Calculations on AuK$_{2}$ [I4/mmm] with DFT-PBE yield a volume of 43.5 Å³ per atom.

With DFT-r2SCAN, we obtain for Nb2V3Ga [Cm] a volume of 15.2 Å³ per atom.

Calculations on AlBe$_{2}$Ti$_{2}$ [Fdd2] with DFT-r2SCAN yield a volume of 13.4 Å³ per atom.

With DFT-r2SCAN, we obtain for CsHf(OH)₅ [Cm] a volume of 11.3 Å³ per atom.

With DFT-r2SCAN, we obtain for MgPtGe [Pnma] a volume of 17.0 Å³ per atom.

With PBE0, we obtain for SbF$_{3}$ [Aea2] a volume of 17.9 Å³ per atom. Experimentally, SbF3 (Ama2) has a volume of 16.76 Å³/atom (diffraction).

Calculations on Al$_{3}$Ir$_{4}$Mg [Im$\bar{3}$m] with DFT-PBEsol yield a volume of 13.5 Å³ per atom.

Calculations on 2H-FeCuO$_{2}$ [P6$_{3}$/mmc] with r2SCAN+U yield a volume of 11.4 Å³ per atom. Experiment gives it a volume of 11.42 Å³/atom (diffraction).

Calculations on NbTiLaO$_{6}$ [P2$_{1}$/c] with DFT-r2SCAN yield a volume of 12.6 Å³ per atom.

Calculations on KSb [P2$_{1}$/c] with r2SCAN+rVV10 yield a volume of 37.5 Å³ per atom. In the lab, it shows a volume of 37.39 Å³/atom (diffraction).

Calculations on Nd$_{3}$B$_{2}$N$_{4}$ [Immm] with DFT-r2SCAN yield a volume of 13.4 Å³ per atom.

Calculations on Pd$_{2}$Nb$_{2}$Li [I4/mmm] with DFT-r2SCAN yield a volume of 15.3 Å³ per atom.

With DFT-r2SCAN, we obtain for W$_{3}$TaC$_{4}$ [P$\bar{6}$m2] a volume of 10.7 Å³ per atom.

Calculations on PbMg(CO3)2 [R32] with DFT-r2SCAN yield a volume of 11.7 Å³ per atom.

With DFT-r2SCAN, we obtain for BeLi$_{2}$Si [F$\bar{4}$3m] a volume of 11.8 Å³ per atom.

With DFT-r2SCAN, we obtain for CsCu4P2 [R-3m] a volume of 18.0 Å³ per atom.

With DFT-r2SCAN, we obtain for Bi$_{2}$TbLi$_{3}$ [P$\bar{3}$m1] a volume of 22.7 Å³ per atom. When it is measured, the volume is 22.48 Å³/atom (200 K, diffraction).

With optB86b-vdW, we obtain for MoBa$_{2}$O$_{5}$ [P4mm] a volume of 17.4 Å³ per atom.

With DFT-r2SCAN, we obtain for FeSi-type BeAu a volume of 12.9 Å³ per atom. Experiment gives it a volume of 12.71 Å³/atom (diffraction).

With DFT-r2SCAN, we obtain for Th$_{2}$SrN$_{2}$F$_{4}$ [P$\bar{3}$m1] a volume of 15.8 Å³ per atom.

Calculations on BiSrLi [Pnma] with r2SCAN+rVV10 yield a volume of 28.6 Å³ per atom.

With DFT-r2SCAN, we obtain for SrPd2Ga [R-3m] a volume of 22.0 Å³ per atom.

Calculations on vacancy-ordered double perovskite PdCs$_{2}$Br$_{6}$ [Fm$\bar{3}$m] with HSE06+D3 yield a volume of 32.1 Å³ per atom.

Calculations on Sc$_{4}$B$_{3}$C [R$\bar{3}$m] with DFT-r2SCAN yield a volume of 13.7 Å³ per atom.

Calculations on Cs2Cd2W3O12 [R3] with DFT-r2SCAN yield a volume of 24.9 Å³ per atom.

With DFT-PBE, we obtain for BiSr$_{3}$O [Pm$\bar{3}$m] a volume of 28.3 Å³ per atom.

Calculations on LuSm [Fd$\bar{3}$m] with DFT-r2SCAN yield a volume of 31.2 Å³ per atom.

Calculations on AuScO2 [R-3m] with r2SCAN+rVV10 yield a volume of 13.6 Å³ per atom.

Calculations on Cd$_{2}$LaSbO$_{6}$ [Pc] with DFT-r2SCAN yield a volume of 13.4 Å³ per atom.

With DFT-r2SCAN, we obtain for Li6Cu8Al15 [P-3m1] a volume of 13.6 Å³ per atom.

Calculations on CdCs$_{2}$H$_{4}$ [I4/mmm] with r2SCAN+rVV10 yield a volume of 19.7 Å³ per atom.

With r2SCAN+rVV10, we obtain for KBi [P21/c] a volume of 40.0 Å³ per atom.